First-principles data

compound; symmetry; case; expt.; functional; remark; result
Fe₂PtPd; P4/mmm, No. 123; -; -; DFT (PBE); -; "bare c-axis plasma frequency ωp,c 5.578 eV; orientation-averaged ρλ product 8.332 10⁻¹⁶ Ω m²; ρλ figure of merit for basal-plane transport 7.226 10⁻¹⁶ Ω m²; out-of-plane (c-axis) ρλ product 12.01 10⁻¹⁶ Ω m²"
TaNb₂N₃; P2₁/m, No. 11; [001] axis strained uniaxially by +2%; -; DFT (PBE); -; computed electronic band gap 0.00 eV
ordered Mg₀.₅Zn₀.₅S; R3m, No. 160; -; -; DFT (PBEsol); -; "frequency of the lowest Γ-point optical mode (negative values denote imaginary frequencies) 69.37 1/cm; mean high-frequency relative permittivity 5.056; long-wavelength index of refraction (isotropic average) 2.249; extraordinary minus ordinary refractive index -0.039"
Si3C; P-4m2; +2.4% biaxial strain in the (001) plane; -; DFT (r2SCAN); -; "lattice constant a 3.510 Å; lattice parameter c 4.925 Å; theoretical density 2.635 g/cm3; average nearest-neighbor distance 2.087 Å; minimum distance from Si to its nearest neighbors 2.023 Å; longest Si–neighbour distance in the first coordination sphere 2.280 Å"
MgY₂Se₄; P-6m2, No. 187; -; -; DFT (PBE); -; "frequency of the lowest Γ-point optical mode (negative values denote imaginary frequencies) 32.00 1/cm; mean high-frequency relative permittivity 5.565; long-wavelength index of refraction (isotropic average) 2.359"
Cr2PBr2I; Pmm2; spins ferromagnetic; -; DFT (LDA); -; volume per atom 23.2 A^3/atom
Sn₂GeMgO₄; -; 2D sheet; -; DFT (r2SCAN); without LO-TO splitting; highest Γ-point phonon frequency 618 1/cm
BaAl2TiO6; P4/mmm; on the lattice of BaAl2HfO6; -; DFT (PBEsol); -; "average nearest-neighbor distance 1.985 Å; mean bond length between the Ti site and its 12 nearest neighbours 2.497 Å"
NiAsSe; Immm; on the lattice of NiAsTe; -; DFT (PBEsol); -; DOS near EF (about ±0.2 eV) 0.660 states/eV per atom
CdI2-type HfSe₂; -; -; smallest direct gap = 2.02 eV (1T, reflectivity); PBEsol0; -; computed smallest valence-to-conduction band gap at the same k-point 2.839 eV
SrRuO3; I4/mcm; +1% biaxial strain in the (001) plane; unstrained SrRuO3 (Pnma): volume = 12.08 Å³/atom (diffraction); DFT (PBEsol); -; volume per atom 12.0 A^3/atom
V₂TaCrC₄; C2/m, No. 12; in the unit cell of V₂TaMoC₄; -; DFT (PBEsol); -; net spin moment 0.16 μ_B/atom
In₃AlAsSb₃; R3m, No. 160; -; -; PET-OMat-S (machine-learned potential); without LO-TO splitting; highest Γ-point phonon frequency 199 1/cm
Bi₂Se₃; R-3m, No. 166; -; volume = 28.38 Å³/atom (diffraction); GFN1-xTB (tight binding); -; volume per atom 24.5 A^3/atom
LaYAl₂O₆; I-42m, No. 121; -; -; DFT (PBEsol); -; orientationally averaged effective hole mass (harmonic average) 1.054 m_e
Sr₂NbTiO₆; P4/mmm, No. 123; -; -; DFT (r2SCAN); -; volume per atom 12.6 A^3/atom
Ca₂FeVO₆; P4/mmm, No. 123; -; -; DFT (PBEsol); -; net spin moment 0.26 μ_B/atom
ordered Hf₀.₅Ti₀.₅O₂; P4/nbm, No. 125; initial Pban structure; -; DFT (r2SCAN); -; ΔE relative to P4/nbm 0.000 meV per atom
β-Mn2V2O7; C2/m; -; Mn2V2O7 (alpha, triclinic, P-1): ordered moment = 5.19 μB (single crystal, for Mn, 4 K, single-crystal neutron diffraction refinement); DFT (PBE); -; largest on-site spin moment 4.233 μ_B
corundum (Al₂O₃); -; -; formation enthalpy = -1669.8 kJ/mol (α, 298 K); rSCAN; doubtful: it includes the strain energy of another functional's geometry; formation enthalpy -3.40 eV per atom
Cu₃PS₄; Pm, No. 6; +1.6% (001) biaxial strain; -; DFT (r2SCAN); -; "lattice constant a 6.008 Å; unit cell dimension b 4.007 Å; lattice parameter c 5.905 Å; theoretical density 4.088 g/cm3; average nearest-neighbor distance 2.182 Å; minimum distance from Cu to its nearest neighbors 2.226 Å"
ZnTe; F-43m, No. 216; -; bulk modulus = 52.8 GPa (zincblende, low-temperature limit); DFT (LDA); -; B0 55 GPa
alpha-HgI₂; P4₂/nmc, No. 137; -; Poisson's ratio = 0.328 (tetragonal, 293 K, Hill average of single-crystal elastic constants, ultrasonic pulse); DFT (LDA); -; "elastic constant C33 19.00 GPa; elastic constant C44 8.90 GPa; Hill-averaged Poisson ratio 0.329"
Li₂TaNbO₆; R-3, No. 148; -; -; optB88-vdW; -; CBM effective mass 0.60 m_e